Crystal	Symmetry	System	lab value	Method	Remark	Result
CeAuGe	P63mc	-	-	hybrid DFT (HSE06)	doubtful: it includes the strain energy of another functional's geometry	formation energy -1.2 eV per atom
CdI2-type ZrTe2	-	-	formation enthalpy = -294.1 kJ/mol (powder, 298.15 K, fluorine combustion calorimetry)	rev-vdW-DF2	-	formation energy -0.9 eV per atom
CoNi4Ir7	Cmmm	-	-	DFT-PBEsol	-	density 18.00 g/cm³; mean distance to the nearest neighbour 2.545 Å; lattice constant a 5.233 Å; lattice constant b 15.60 Å; lattice constant c 3.705 Å; mean distance from Ni to its 12 nearest neighbours 2.592 Å
ordered Rb0.5K0.5O	Aem2	1/1 SL	-	DFT (r2SCAN)	-	formation energy -1.2 eV per atom
HfZrZnN	C2/m	2/2 SL	-	hybrid DFT (HSE06)	doubtful: it includes the strain energy of another functional's geometry	formation energy -1.1 eV per atom
PtCu3	R-3m	-	-	DFT (r2SCAN)	-	density 12.57 g/cm³; mean distance to the nearest neighbour 2.546 Å; lattice constant a 2.649 Å; lattice constant c 25.15 Å; mean distance from Cu to its 12 nearest neighbours 2.608 Å
MgCdSe2	I-42d	-	-	PET-OMat-S+D3(BJ) (machine-learned potential)	-	volume 27 Å³ per atom
La2ScGaC	P4/mmm	-	-	RPA@r²SCAN	doubtful: it includes the strain energy of another functional's geometry	formation energy -0.4 eV per atom
HgAsP	R3m	-	-	DFT-PBEsol	-	volume 24 Å³ per atom
Ti4Cu3Ni3	Cmmm	1/1 SL	-	hybrid DFT (HSE06)	-	formation energy -0.2 eV per atom
Zr2CuAs2	P63/mmc	-	-	MS2	doubtful: it includes the strain energy of another functional's geometry	formation energy -0.9 eV per atom
Na2ZnFeF6	C2/m	1/1 SL	-	r²SCAN-L	-	largest spin moment on one atom 3.652 μB
Fe2Co4ZnSi	P4/nmm	2/2 SL	-	DFT-PBEsol	-	density of states within about 0.4 eV of the Fermi level 0.554 states/eV per atom; spin polarisation near the Fermi level -23.04 %; largest spin moment on one atom 2.698 μB; magnetocrystalline anisotropy (positive for an easy axis) 0.016 meV/atom; magnetocrystalline anisotropy per volume (positive for an easy axis) 0.229 MJ/m³; orbital moment of the most magnetic element 0.052 μB
Pu2Ir3Rh3B4	P6/mmm	1/1 SL	-	PET-OMat-S (machine-learned potential)	-	formation energy -0.6 eV per atom
FeCoSi	Pnma	-	-	hybrid DFT (HSE06)	doubtful: it relaxed to a cell whose proportions differ from the given one's by over 8%	theoretical band gap 0.0 eV
TaPtSe3Te	P3m1	-	-	r²SCAN+D3(BJ)	-	lattice constant a 3.655 Å; lattice constant c 12.13 Å; density 8.764 g/cm³; mean distance to the nearest neighbour 2.584 Å; mean distance from Ta to its 6 nearest neighbours 2.702 Å